Computed values

Janus SnSSe, +2.4% biaxial strain in the (0001) plane, other dimensions held by GW (G₀W₀@PBE) => computed band gap 1.3 eV; vs observed: SnSSe (alloy, P-3m1): band gap = 1.59 eV (nanostructure, diffuse reflectance)
Hf$_{3}$ZrSe$_{8}$, sheet, +1.5% biaxial strain in its plane by RPBE+SOC => computed band gap 0.6 eV
wurtzite zinc(II) selenide [P6$_{3}$mc], +2% biaxial strain in the (0001) plane by HSE06@PBE => computed band gap 2.0 eV; vs observed: unstrained ZnSe (wurtzite, P63mc): band gap = 2.83 eV (300 K)
TaWS$_{3}$Se, sheet by DFT-PBE => computed band gap 0.0 eV
GaAl$_{5}$Sb$_{6}$ [P3m1] by revPBE => computed band gap 0.6 eV
2H-aluminium nitride, +2% uniaxial strain along [11-20] by GW (G₀W₀@PBE) => computed band gap 5.3 eV; vs observed: unstrained AlN (P63mc): band gap = 6.1 eV (direct)
CuMnVF$_{6}$ [P4$_{2}$nm] by DFT-PBEsol => computed band gap 0.0 eV
InGa$_{3}$Se$_{4}$ [P3m1] by GW (G₀W₀@PBE) => computed band gap 1.5 eV
CuO$_{2}$ (copper dioxide) [Fd-3m], at 4 GPa by PBE+U => computed band gap 0.0 eV
Pb2HfZrO6 [P4/mmm], on the lattice of Pb2HfTiO6 by DFT-HSE06 => computed band gap 3.4 eV
fluorite zirconium oxide by DFT-PBE => computed band gap 3.3 eV; vs observed: band gap = 6.1 eV (cubic, direct)
W$_{3}$MoTe$_{8}$, sheet by WC => computed band gap 1.2 eV
Nb3Sb [Pm-3n], +1% biaxial strain in the (111) plane by optB88-vdW => computed band gap 0.0 eV; vs observed: unstrained Nb3Sb (Pm-3n): band gap = 0 eV (a metal, no gap)
V$_{2}$SSe$_{3}$ [P3m1], on the lattice of Nb2SSe3 by DFT-HSE06 => computed band gap 0.0 eV
Sr$_{2}$PbTiO$_{6}$ [P4/mmm] by PW91 => computed band gap 0.0 eV
Au$_{2}$ClI [Amm2] by HSE06+SOC => computed band gap 0.2 eV